compound  space group  observed  functional  effective isotropic shear modulus μ [GPa]  isotropic Young's modulus [GPa]  aggregate Poisson's ratio  elastic stiffness constant C11 [GPa]  elastic stiffness constant C12 [GPa]  elastic stiffness constant C13 [GPa]
orthorhombic ZnSb  Pbca  shear modulus = 32.16 GPa (single crystal, 300 K, Hill average of ultrasonic elastic constants), Young's modulus = 80.6 GPa (single crystal, 300 K, Hill average of ultrasonic elastic constants), Poisson's ratio = 0.253 (single crystal, 300 K, Hill average of ultrasonic elastic constants)  BLYP  23.5  57.7  0.227  55.6  22.0  22.7
UO2  Fm-3m  shear modulus = 82.2 GPa (fluorite, ceramic, 300 K, corrected to full density, sound speeds), Young's modulus = 192.9 GPa (ceramic, 298 K, sample density 10.37 g/cm3), Poisson's ratio = 0.319 (cubic, 293 K, polycrystal average from single-crystal data), C11 = 396 GPa (298 K, ultrasonic pulse), C12 = 118.7 GPa (298 K)  vdW-DF3-opt2  94.6  247  0.307  387  126  126
chalcopyrite ZnSiP2  -  -  HSEsol  59.4  148  0.248  153  66.8  72.4
NdB6  Pm-3m  C11 = 469 GPa (single crystal, 200 K, ultrasonic), C12 = 73 GPa (single crystal, 200 K, ultrasonic)  optB86b-vdW  108  270  0.246  466  32.3  32.3
half-Heusler HfCoSb  -  Young's modulus = 192 GPa (half-Heusler, polycrystal, PEM)  r2SCAN+rVV10  93.9  235  0.251  310  81.4  81.4
wolframite-type MgWO4  P2/c  -  PBE0  65.9  172  0.304  231  95.9  101
K2Hg(CN)4  Fd-3m  -  vdW-DF3-opt2  2.11  6.09  0.444  22.5  15.9  15.9
CdSb  Pbca  -  r2SCANh  23.5  60.5  0.287  73.1  34.5  28.9
paraguanajuatite (Bi2Se3)  -  Bi2Se3 (rhombohedral, R-3m): Young's modulus = 58.6 GPa (298 K, 360 nm polycrystalline (001)-oriented film on sapphire, nanoindentation)  optB86b-vdW  21.4  53.2  0.245  82.3  23.2  21.7
hcp Ru  P63/mmc  shear modulus = 173 GPa (hcp, 298 K, annealed), Young's modulus = 414 GPa (hcp, 293 K, static), Poisson's ratio = 0.25 (hcp, 298 K, annealed), C11 = 576.3 GPa, C12 = 187.4 GPa (hexagonal, single crystal, 293 K, ultrasonic), C13 = 168.2 GPa (hcp, single crystal, 298 K)  HSEsol  246  611  0.240  710  226  212
rhombohedral BiFeO3  R3c  C11 = 215 GPa (by acoustic pump-probe spectroscopy, on a single crystal)  r2SCAN+D4  39.8  107  0.346  231  128  52.9
theta-CuAl2  -  shear modulus = 41.4 GPa (4.2 K, ultrasonic pulse-echo), Young's modulus = 109.9 GPa (theta phase, 4.2 K, pulse-echo-overlap ultrasound), Poisson's ratio = 0.34  DFT (LDA)  45.6  121  0.326  200  80.4  69.9
wurtzite CdS  P63mc  shear modulus = 15 GPa (hexagonal, polycrystal, 293 K), Young's modulus = 45 GPa, Poisson's ratio = 0.364 (isotropic average of measured elastic constants), C11 = 83.1 GPa (greenockite, single crystal, 298 K, constant electric field), C12 = 53.2 GPa (hexagonal, single crystal, constant electric field), C13 = 48 GPa (wurtzite, single crystal, isothermal, static bending and torsion)  DFT (r2SCAN)  17.0  46.6  0.371  84.5  52.0  44.4
spinel Sn3N4  Fd-3m  shear modulus = 64 GPa (γ, spinel, nanoindentation)  optB88-vdW  94.7  238  0.255  245  120  120
perovskite YTiO3  Pnma  -  SCAN  84.4  221  0.311  322  155  166
BaZnF4  Cmc21  -  r2SCAN+D4  27.8  72.7  0.305  142  44.9  67.9
CsCl-type TmCd  -  -  HSE06+D3  38.1  97.0  0.275  95.5  59.8  59.8
skutterudite IrAs3  -  -  rev-vdW-DF2  85.8  212  0.234  259  69.9  69.9
body-centered cubic K  -  shear modulus = 1.3 GPa (bcc), Young's modulus = 3.52 GPa, Poisson's ratio = 0.35 (bcc, polycrystal, derived from measured elastic moduli), C11 = 3.69 GPa (bcc, single crystal), C12 = 3.153 GPa (single crystal)  PBE+D3  1.51  4.05  0.339  4.8  3.9  3.9
A15 V3Ge  -  C11 = 296.6 GPa (single crystal, 300 K, ultrasonic pulse technique), C12 = 104.2 GPa (single crystal, 300 K, ultrasonic pulse technique)  revPBE  48.5  133  0.374  242  144  144
MnAl2O4 spinel  -  shear modulus = 88.7 GPa (single crystal, Brillouin scattering), C11 = 271.3 GPa (single crystal, Brillouin scattering), C12 = 164.8 GPa (single crystal, Brillouin scattering)  vdW-DF-cx  74.8  198  0.325  263  152  152
hexagonal WC  P-6m2  shear modulus = 282 GPa (hexagonal), Young's modulus = 710 GPa, Poisson's ratio = 0.22 (hexagonal), C11 = 720 GPa (single crystal, ultrasonic pulse-echo), C12 = 254 GPa (single crystal), C13 = 267 GPa (single crystal)  hybrid DFT (HSE06)  320  767  0.200  784  257  177
Os  P63/mmc  shear modulus = 275.2 GPa (single crystal, Hill average of measured single-crystal constants), Young's modulus = 675.2 GPa (single crystal, Hill average of measured single-crystal constants), Poisson's ratio = 0.25 (hexagonal, 293 K), C11 = 749.5 GPa (single crystal, 300 K), C12 = 229.9 GPa (single crystal, 300 K), C13 = 217.8 GPa (single crystal, 300 K)  vdW-DF-cx  278  686  0.234  784  240  235
CeSn3  Pm-3m  Young's modulus = 69 GPa (nanoindentation), C11 = 81 GPa  RPBE  29.5  74.8  0.268  80.3  40.4  40.4